Compound; Space group; Case; Functional; Remark; Result; experiment
CoTa; No. 221; -2% equibiaxial strain in (001); GGA-PBEsol; not the ground state; "ρ 14.23 g cm⁻³; ⟨d_NN⟩ 2.631 Å; d_min(Ta–first shell) 2.631 Å; longest center-to-vertex distance in the Ta coordination polyhedron 2.631 Å; strain along the (001) plane normal 4.000 %"; -
InO4V; No. 63; +2% equibiaxial strain in (001); r²SCAN; -; calculated smallest direct gap 3.581 eV; -
Cr2HgO4; No. 141; -; r²SCAN; -; mean atomic volume 11.7 A^3/atom; Cr2HgO4 (Fd-3m): volume = 11.53 Å³/atom (293 K, diffraction)
SnIn4Te7; P-3m1; -; rev-vdW-DF2; -; enthalpy of formation -0.25 eV/atom; -
NiW2; No. 140; -; r²SCAN; -; mean atomic volume 14.1 A^3/atom; -
Ag2BiSbS2Cl4; Amm2; -; r²SCAN+D3(BJ); -; enthalpy of formation -0.73 eV/atom; -
Lu2S3; R-3m; +2% biaxial strain in the (0001) plane, other dimensions held; MS1; -; hole eff. mass (directional harmonic avg.) 0.920 m_e; -
IrLaPt3Rh; No. 74; -; HSE; -; average DOS within approximately ±0.4 eV of the Fermi level 0.510 states/eV per atom; -
Cu2F12Mg; No. 115; in the MgAu2F12 lattice; r²SCAN+D3(BJ); -; "⟨d_NN⟩ 1.821 Å; average Cu-site bond length (6 nearest neighbors) 1.793 Å"; -
AgAl4; R-3m; -1.2% uniaxial strain along [1-100]; HISS; -; mean atomic volume 16.3 A^3/atom; -
hexagonal NiO3Sr; -; -; GGA-PBEsol; -; hole eff. mass (directional harmonic avg.) 3.223 m_e; -
Na2Ta2Se3S; P3m1; +2% biaxial strain in the (0001) plane; GGA-PBEsol; -; electron band mass 0.52 m_e; -